We ran WC on phenacite-type germanium(IV) nitride ((0001) in-plane biaxial strain of -1.2%) and found that its ΔE vs. the undeformed cell is 4.241 meV/atom and its mean in-plane stress (negative in compression) is -4.524 GPa.
We ran MACE-MPA-0 (machine-learned potential) on rhombohedral Sc₄Al₃N₇ (space group R3m) and found that its lowest Γ-point phonon frequency excluding acoustic modes (imaginary reported as negative) is 92.88 1/cm.
We ran revPBE on rock-salt NaBr (space group Fm-3m) and found that its bulk modulus is 16 GPa. In the lab, it shows a bulk modulus of 19.9 GPa (NaCl structure, 298 K, adiabatic).
We ran DFT (LDA) on YSc2N3 (space group Cmcm) (-2.25% uniaxial strain along [010]) and found that its electron band mass is 0.35 m_0.
When hexagonal Ho₁₀MnIn₃ (space group P6₃/mmc) is calculated with DFT-PBE, the mean atomic volume is 27.8 A^3/atom.
We ran DFT-r2SCAN on Zr (space group Fm-3m) and found that its mean atomic volume is 23.3 A^3/atom. When Zr (Im-3m) is measured, the volume is 23.72 Å³/atom (diffraction).
When trigonal Ga₂AlP₂As (space group P3m1) (constrained to the In₂AlP₂As lattice) is calculated with HSE03, the calculated smallest direct gap is 0.782 eV.
We ran TPSS on rhombohedral Ti₃SnO₈ (space group R3̄) (remark: doubtful: it includes the strain energy of another functional's geometry) and found that its E_form is -2.57 eV atom⁻¹.
When Ta3NbRu4 (space group I4/mmm) is calculated with MACE-MPA-0 (machine-learned potential), the bulk modulus is 212 GPa.
When monoclinic TiVO₄ (space group P2₁/c) (-2.4% [100] uniaxial strain) is calculated with PET-OMat-S (machine-learned potential), the ΔE vs. the undeformed cell is 3.999 meV/atom and the uniaxial stress (+ tensile, − compressive) is -5.006 GPa.
When rhombohedral Ge₂Si₃C₃Sn₂ (space group R3m) is calculated with SevenNet-0 (machine-learned potential), the elastic constant C44 is 2.13 GPa.
When monoclinic PtPdGeSi (space group P2₁/m) is calculated with DFT-r2SCAN, the a-axis length is 5.661 Å, the b-axis length is 3.605 Å, the unit cell dimension c is 6.142 Å, the mass density is 10.65 g/cc, the nearest-neighbor distance averaged over all atoms is 2.450 Å and the β angle of the conventional unit cell is 90.06 °.
When CoPtNi2Si4 (space group Pm) is calculated with GFN1-xTB (tight binding) (remark: doubtful: it relaxed to a cell whose proportions differ from the given one's by over 8%), the mean atomic volume is 13.9 A^3/atom.
We ran PBE+rVV10L on Ni4GeSi3 (space group Pm) (remark: doubtful: it includes the strain energy of another functional's geometry) and found that its E_form is -0.46 eV atom⁻¹.
When rhombohedral LaScB₂O₆ (space group R3̄) is calculated with DFT-PBEsol, the hole effective mass (harmonic mean over directions) is 1.782 m_0.
We ran DFT-PBE on tetragonal FeAu₂Ni (space group P4/mmm) and found that its mass density is 14.32 g/cc, its nearest-neighbor distance averaged over all atoms is 2.708 Å, its a-axis length is 2.829 Å, its unit cell dimension c is 7.372 Å and its mean bond length between the Au site and its 12 nearest neighbours is 2.756 Å.
When tetragonal SrCaHf₂O₆ (space group P4/mmm) is calculated with DFT-PBEsol, the calculated smallest direct gap is 3.771 eV.
We ran PET-OMAD-S (machine-learned potential) on tetragonal ordered Hf₀.₂₅Zr₀.₇₅O₂ (space group P4̄m2) ((001) in-plane biaxial strain of -1.5%) and found that its mean atomic volume is 10.8 A^3/atom.
When orthorhombic MgHf₂O₅ (space group Cmcm) ((010) in-plane biaxial strain of -0.5%) is calculated with SevenNet-0 (machine-learned potential), the ΔE vs. the undeformed cell is 0.518 meV/atom and the mean in-plane stress (negative in compression) is -1.236 GPa.
We ran DFT-PBE on orthorhombic tantalum(V) oxide (Ta₂O₅) (space group Cmmm) ((001) in-plane biaxial strain of -3%) and found that its a-axis length is 3.755 Å, its b-axis length is 12.75 Å, its unit cell dimension c is 3.904 Å, its mass density is 7.849 g/cc, its nearest-neighbor distance averaged over all atoms is 1.911 Å and its shortest center-to-vertex distance in the O coordination polyhedron is 1.862 Å. Experimentally, unstrained Ta2O5 (phase not stated) has a density of 7.8 g/cm³.
We ran DFT-PBEsol on tetragonal SrBeTiPb₂ (space group P4/nmm) (constrained to the CaBeTiPb₂ lattice) and found that its density of states N(E) averaged over approximately EF ± 0.2 eV is 0.620 states/eV per atom, its spin polarization near the Fermi level is -20.60 % and its largest on-site spin moment is 0.822 Bohr magnetons.
We ran PBE0 on CuI (space group P4/nmm) (+2% uniaxial strain along [110], other dimensions held) and found that its calculated electronic band gap is 3.47 eV. In the lab, unstrained CuI (F-43m) shows a band gap of 3.0 eV.
We ran DFT-PBE on cubic Sr₂HfZrO₆ (space group Fm3̄m) and found that its calculated smallest direct gap is 3.625 eV.
We ran r2SCAN+SOC on a sheet of SnIn2Te4 (remark: doubtful: it includes the strain energy of another functional's geometry) and found that its E_form is -0.33 eV atom⁻¹.
We ran DFT (LDA) on gamma-SnF2 (space group P41212) (+4.5% uniaxial strain along [001]) and found that its electron band mass is 0.64 m_0.
We ran DFT-PBEsol on CrB-type nickel monoboride (-1.5% [001] uniaxial strain) (remark: without LO-TO splitting) and found that its maximum zone-center phonon frequency (no LO-TO splitting) is 811 1/cm.
We ran SevenNet-0 (machine-learned potential) on monoclinic Ga₈P₃As₂Sb₃ (space group Pm) ((100) in-plane biaxial strain of -1.2%) and found that its mean atomic volume is 24.2 A^3/atom.
When tetragonal CdPbAs₂ (space group P4̄m2) (at p = 2 GPa) is calculated with DFT-PBEsol (remark: doubtful), the density of states N(E) averaged over approximately EF ± 0.2 eV is 0.155 states/eV per atom.
We ran DFT-PBEsol on tetragonal Ba₂In₂MnO₆ (space group I4/mmm) and found that its net magnetic moment μ is 0.37 μB/atom.
When a sheet of BAs is calculated with DFT-r2SCAN (remark: without LO-TO splitting), the maximum zone-center phonon frequency (no LO-TO splitting) is 836 1/cm.
We ran PET-MAD-S 1.6 (machine-learned potential) on HfZr2SnS8 (space group I-4) (at 4 GPa) and found that its mean atomic volume is 20.2 A^3/atom.
When Mo2Se3Te (space group P3m1) (+1.2% biaxial strain in the (0001) plane) is calculated with HSE06@PBE, the calculated electronic band gap is 0.78 eV. In the lab, Mo2Se3Te (alloy, P63/mmc) shows an optical gap of 1.42 eV (1 layer, photoluminescence peak).